CdHg4Zn3Te8 in #156 was studied in r²SCAN, where its theoretical density equals 6.736 g/cm^3, its average distance from each atom to its closest neighbor equals 2.750 Å, its lattice constant a equals 4.509 Å, its unit-cell edge length c equals 29.85 Å and its average of the 4 shortest interatomic distances from the Te site equals 2.776 Å.

Within r²SCAN+D3(BJ), In4Se3S in R3m (+1% biaxial strain in the (0001) plane) is found to have a volume of 29.1 Å^3/atom.

MnTe in #36 (+2.4% axial strain along [100] at fixed cross-section) was studied in LDA, where its magnetic moment equals 0.00 μ_B/atom.

Within EAM (force field), Co4PtNi in P6/mmm (at 3 GPa) is found to have a lowest zone-centre optic mode frequency (negative when imaginary) of -95.38 cm^-1.

RhCoP in #216 was studied in HSE06, where its lowest zone-centre optic mode frequency (negative when imaginary) equals 293.5 cm^-1.

Within PET-MAD-S 1.6 (machine-learned potential), AgZrSe2 in P-3m1 is found to have a lowest zone-centre optic mode frequency (negative when imaginary) of 61.17 cm^-1.

Within PBEsol, CdSnGeO4 in #26 is found to have a volume of 13.1 Å^3/atom.

Within r²SCAN+rVV10, TaCu2 in #69 is found to have a density of states within about 0.4 eV of the Fermi energy of 0.711 states/eV per atom.

Within PBEsol, BaSiF6 in #225 is found to have a volume of 19.3 Å^3/atom. In experiments on BaSiF6 (R-3m), the volume is 13.08 Å³/atom (diffraction).

LuNi4Al in F-43m was studied in PBEsol, where its volume equals 12.9 Å^3/atom.

Within PET-MAD-S 1.6 (machine-learned potential), Ti4Si2CN in #164 is found to have a volume of 12.6 Å^3/atom.

Within HSE06, Be2CuAlTe4 in I-42m (at 1.5 GPa) is found to have a volume of 24.3 Å^3/atom.

Within HSE06, NaSrSb in #216 is found to have a calculated energy gap of 2.16 eV.

Ni2AuAl in #123 was studied in HSE06 (remark: without LO-TO splitting), where its top zone-centre optical mode equals 269 cm^-1.

Within rVV10, AsSeCl in #156 (-1.5% biaxial strain parallel to (0001)) (remark: without LO-TO splitting) is found to have a top zone-centre optical mode of 268 cm^-1.

LiNi2IO6 in #146 was studied in PBEsol, where its bulk modulus equals 133 GPa.

YInCu in #107 was studied in PBEsol, where its E_form equals -0.25 eV per atom.

Within PET-MAD-S 1.6 (machine-learned potential), In5AlN4As2 in #156 is found to have an E_form of -0.16 eV per atom.

Within r²SCAN, Y3LuO8 in #8 is found to have a highest zone-center phonon frequency of the computed cell of 911.4 cm^-1 and an energy of mixing ΔE_mix (reference states: YO2 and LuO2, both in space group C2/m) of 2.751 meV atom⁻¹.

Within HSE06, NaO in #187 is found to have a calculated min. direct gap of 3.835 eV.

Within r²SCAN, MgAg2GeSe4 in I-4 (+0.8% uniaxial strain along [100]) (remark: without LO-TO splitting) is found to have a top zone-centre optical mode of 281 cm^-1.

Within HSE06, AlB2-type ScB2 (+1.6% biaxial (0001) strain at constant perpendicular cell length) is found to have a calculated energy gap of 0.00 eV. Experimentally, unstrained ScB2 (P6/mmm) has a band gap of 0 eV (a metal, no gap).

Ba4CaTe5 in #166 (constrained to the Ba4SrTe5 lattice) was studied in TASK, where its calculated min. direct gap equals 3.466 eV.

Os4Al3Si in P4/mmm was studied in PBEsol, where its theoretical density equals 13.71 g/cm^3, its average distance from each atom to its closest neighbor equals 2.554 Å, its lattice constant a equals 2.969 Å, its unit-cell edge length c equals 11.96 Å and its average Os-site bond length (first coordination sphere) equals 2.681 Å.